DFT-r2SCAN predicts that NbIr4 in I4/m has a formation energy of -0.38 eV atom⁻¹.
DFT-PBEsol gives BaIrF6 in No. 166 (remark: without LO-TO splitting) a top zone-centre optical mode of 612 cm⁻¹.
DFT-HSE06 predicts that HfNb2Si2C5 in P3m1 has a formation energy of -0.04 eV atom⁻¹.
CHGNet 0.3.0 (machine-learned potential) gives ordered Pd4Te0.5S0.5 in No. 81 (remark: without LO-TO splitting) a top zone-centre optical mode of 239 cm⁻¹.
DFT-PBEsol predicts that ordered In0.5Al0.5Se in No. 8 has a volume of 25.8 Å³ per atom.
SG4 predicts that Nb (+2% biaxial strain parallel to (001), zero out-of-plane strain) has a ρ0λ within the basal plane of 4.020 10⁻¹⁶ Ω m², a ρ0λ along c of 3.904 10⁻¹⁶ Ω m², an energy difference ΔE with respect to the unstrained lattice of 15.14 meV atom⁻¹ and an average in-plane stress (tensile positive) of 7.274 GPa.
PET-OMAD-S+D3(BJ) (machine-learned potential) predicts that ordered GaTe0.5Se0.5 in No. 187 (remark: without LO-TO splitting) has a top zone-centre optical mode of 297 cm⁻¹.
DFT (LDA) predicts that Hg3S2Se in Imm2 (remark: without LO-TO splitting) has a top zone-centre optical mode of 284 cm⁻¹.
DFT-HSE06 gives Mg2LaAg2 in No. 139 a formation energy of -0.24 eV atom⁻¹.
DFT-r2SCAN predicts that WO2 in No. 225 (at 10 GPa) has a volume of 9.6 Å³ per atom. Measurements on WO2 (P21/c) at ambient pressure find a volume of 11.09 Å³/atom (diffraction).
vdW-DF-cx predicts that MgGa2SnN4 in No. 121 has a hole eff. mass (directional harmonic avg.) of 0.374 m0.
CAM-B3LYP gives Sr3Ag2Mg2P4 in No. 164 (-1% (10-10) biaxial strain) a computed direct band gap of 3.867 eV, an energy difference ΔE with respect to the unstrained lattice of 2.136 meV atom⁻¹ and an average in-plane stress (tensile positive) of -1.291 GPa.
DFT-r2SCAN gives Tl2CaF4 in I4/mmm a ρ of 6.466 g/cc, a mean nearest-neighbor separation of 2.323 Å, a unit-cell edge length a of 4.421 Å, a cell parameter along the c axis of 13.79 Å and a mean distance between the calcium site and the 6 closest atoms of 2.225 Å.
rVV10 gives TiGaTa2C4 in P2/m a volume of 11.1 Å³ per atom.
DFT-r2SCAN predicts that AgIn2NiBiSb in No. 5 has a volume of 22.0 Å³ per atom.
DFT-PBEsol gives RbBaSrO6Br in No. 160 (remark: doubtful) a static relative permittivity of 10.9.
DFT-PBEsol predicts that Sr2Ag2HfSe5 in No. 12 (remark: without LO-TO splitting) has a top zone-centre optical mode of 207 cm⁻¹.
HSE12s gives LaCrSi2 in No. 63 (remark: not the ground state) an average DOS within approximately ±0.2 eV of the Fermi level of 0.358 states/eV per atom, a near-EF spin polarization of 15.49 % and a maximum atom-resolved spin moment of 4.046 μB.
DFT (LDA) predicts that Hf2TiAg in No. 123 has a formation energy of -0.09 eV atom⁻¹.
r²SCAN+D3(BJ) predicts that Ba2LaNbO6 in No. 12 (uniaxial strain ε = +1% along [010]) has a computed direct band gap of 3.723 eV.
DFT-HSE06 predicts that NaBiSe2 in R-3m has a ρ of 6.017 g/cc, a mean nearest-neighbor separation of 2.971 Å, a unit-cell edge length a of 4.189 Å, a cell parameter along the c axis of 21.24 Å and a mean distance between the bismuth site and the 6 closest atoms of 2.943 Å. In experiments on NaBiSe2 (NaCl type, disordered cations, Fm-3m), the density is 6.4 g/cm³ (powder, pycnometer).
PET-OMAD-S (machine-learned potential) gives YScIn2N4 in No. 10 a bulk elastic modulus of 176 GPa.
GW (G0W0@r²SCAN) gives BeCdO2 in No. 122 (at 3 GPa) a computed E_gap of 3.18 eV.
DFT-r2SCAN predicts that Ba3Lu2O7 in No. 139 (+2% (110) biaxial strain) has an out-of-plane strain normal to (110) of -1.498 %.
MACE-MPA-0 (machine-learned potential) gives SrSc2O4 in Ama2 (-0.5% biaxial strain in the (010) plane) an energy difference ΔE with respect to the unstrained lattice of 0.256 meV atom⁻¹ and an average in-plane stress (tensile positive) of -0.463 GPa.
MACE-MPA-0 (machine-learned potential) gives Zr2WTiSi4 in No. 6 a lowest zone-center optical phonon frequency (negative if imaginary) of 93.91 cm⁻¹.
DFT-PBEsol gives Ga2Al2As2PSb in No. 3 an empirical Vickers hardness estimate of 5.888 GPa, a speed of sound (longitudinal, polycrystalline) of 5.241 km/s, a transverse elastic wave velocity in the polycrystal of 2.986 km/s and a θD^el of 344.7 K.
DFT-PBEsol gives FeBe3 in No. 123 (remark: not the ground state) a unit-cell edge length a of 3.184 Å, a cell parameter along the c axis of 3.252 Å, a ρ of 4.175 g/cc, a mean nearest-neighbor separation of 2.251 Å, a shortest bond length from Fe to its first coordination sphere of 2.251 Å and a maximum first-shell bond length around iron of 2.276 Å.
DFT (LDA) gives NaScAg2Cl6 in No. 146 (-0.75% (0001) biaxial strain) an energy difference ΔE with respect to the unstrained lattice of 0.332 meV atom⁻¹ and an average in-plane stress (tensile positive) of -0.317 GPa.
DFT-r2SCAN predicts that AgAl4 in No. 12 (in the AgZn4 lattice) has a total EPC strength λ of 0.332 and an electronic MFP λe (T = 300 K) of 18.93 nm.
r²SCAN-L predicts that Cu2Ga3 in P-3m1 (on the lattice of Cu2Al3) has a computed E_gap of 0.00 eV.
HSE06+D3 gives I2Br in C2 (+1% uniaxial strain along [010]) (remark: doubtful: it relaxed to a cell whose proportions differ from the given one's by over 8%) a lowest zone-center optical phonon frequency (negative if imaginary) of 19.49 cm⁻¹.